HSE06 hybrid DFT run on As4 Ge1 S3 Y8 (R-3m, No. 166) finished: electronic DOS in a window of about ±0.4 eV centered on the Fermi energy = 0.199 states/eV per atom
r2SCAN meta-GGA run on ordered Al0.625Ga0.375As0.75Sb0.25 (Cm, No. 8) finished: E_form = -0.44 eV per atom
MACE-MPA-0 (machine-learned potential) run on HfZrMoZn (P4mm) (remark: without LO-TO splitting) finished: highest-frequency Γ mode without LO–TO splitting = 172 1/cm
mBEEF run on Ga1 La2 Ni2 (P4/mbm, No. 127), (100) facet, 7.2 Å thick finished: WF = 2.51 eV
r²SCAN+rVV10 run on As4 Mg1 (P21/c, No. 14) finished: optical absorption threshold at 10 per micron = 1.868 eV, reflectance at 589 nm = 38.46 %, refractive index at 589 nm = 4.142, k (589 nm) = 0.694, refractive index at 193 nm = 1.535, k (193 nm) = 2.513
DFT (PBEsol) run on Ga1 Ir4 La2 Si3 (P-4m2, No. 115), neutral Ir vacancy (V(Ir)) (site 2 of 3), vs. pure elements, 30 atoms/cell finished: formation energy E_f = 2.53 eV
DFT (PBEsol) run on PtAg (P4/nmm) finished: electronic DOS in a window of about ±0.2 eV centered on the Fermi energy = 0.884 states/eV per atom, ⟨vF⟩ = 4.013 10⁵ m/s
DFT (PBEsol) run on Ge4 Ni1 Pt5 (Amm2, No. 38) finished: Debye temperature ΘD from the average sound velocity = 267.7 K
HISS+SOC run on Ba1 Ga1 Li1 P2 (C2/m, No. 12), (001) facet, 8.3 Å thick finished: ionisation energy = 3.53 eV
r2SCAN meta-GGA run on C3 Hf2 Ta2 (R3m, No. 160), neutral Ta antisite on the Hf site (Ta(Hf)) (3-fold site), 28-atom supercell (remark: doubtful: the average over energy may be far from the value at the Fermi level itself, and can even change the other way) finished: electronic DOS in a window of about ±0.4 eV centered on the Fermi energy = 0.381 states/eV per atom
MACE-MPA-0 (machine-learned potential) run on lead dioxide (Pnnm, No. 58), (010) facet, 12.5 Å thick (remark: doubtful) finished: surface energy per unit area = 0.69 J/m²
WC run on platinum (I4/mmm, No. 139) finished: calculated VBM–CBM gap = 0.00 eV; vs lab value: Pt (Fm-3m): band gap 0 eV (a metal, no gap)
DFT (PBEsol) run on In2 Ni1 Pd9 (P4/mmm, No. 123), substitutional Ag on the Pd site (Ag(Pd)) (site 3 of 4), 1 in every 18 substituted (remark: doubtful) finished: spin polarisation in the vicinity of the Fermi level = -15.30 %, net spin magnetization integrated over the cell = 1.809 μB, max. atomic spin moment ms = 0.465 μB
PET-OMAD-S (machine-learned potential) run on Cu1 Hf5 Te2 Ti1 (Amm2, No. 38) finished: vt (polycrystal) = 2.179 km s⁻¹, Debye temperature ΘD from the average sound velocity = 268.0 K
HSE12s run on aluminum nitride (P42/mnm, No. 136), (110) facet, 16.8 Å thick finished: ionisation energy = 6.55 eV; vs lab value: AlN (P63mc): ionisation energy 9.5 eV (air-exposed epitaxial film, unchanged after sputter and anneal, synchrotron ARUPS)
rMS-RPBEl run on Hf3 N6 Ti2 Zr1 (P4/mmm, No. 123), neutral Zr antisite on the Ti site (Zr(Ti)), vs. pure elements, 48 atoms/cell (remark: doubtful: it includes the strain energy of another functional's geometry) finished: formation energy E_f = -0.09 eV
PET-OMAD-S+D3(BJ) (machine-learned potential) run on Ga3 S2 Se1 (Cm, No. 8), two-dimensional structure, 1-layer finished: cleaving energy = 0.46 J/m²
HSE06 hybrid DFT run on O3 Ru1 V1 (P-1, No. 2), (010) facet, 8.5 Å thick (remark: doubtful: the run may have ended in a false, metastable or unconverged electronic or spin state) finished: E_vac − E_CBM = 4.10 eV
DFT (PBEsol) run on ordered Ga0.25Al0.75P0.75As0.25 (Pm, No. 6), neutral Al antisite on the P site (Al(P)) (next to 3 Al and 1 Ga), vs. pure elements, 32 atoms/cell finished: formation energy E_f = 3.77 eV
PET-OMat-S+D3(BJ) (machine-learned potential) run on As4 Si2 Sr3 (C2/c, No. 15), (001) facet, 6.2 Å thick finished: surface energy per unit area = 0.57 J/m²
SOGGA run on Al2 Ge2 Sr3, (010) thin film, about 7 Å thick, with tin in place of the outermost aluminum finished: electronic DOS in a window of about ±0.2 eV centered on the Fermi energy = 0.786 states/eV per atom
r²SCAN+SOC run on ordered W1.5Mo0.5SiC3 (P3m1, No. 156), neutral W vacancy (V(W)) (site 2 of 3), vs. pure elements, 48 atoms/cell (remark: doubtful: it includes the strain energy of another functional's geometry) finished: formation energy E_f = 2.08 eV
BEEF-vdW run on Mg3ZnV2O8 (R-3m) finished: magnetization M = 0.14 Bohr magnetons per atom
rVV10 run on HfVS2Te2, sheet finished: electronic DOS in a window of about ±0.4 eV centered on the Fermi energy = 0.604 states/eV per atom, spin polarisation in the vicinity of the Fermi level = 67.79 %, max. atomic spin moment ms = 1.337 μB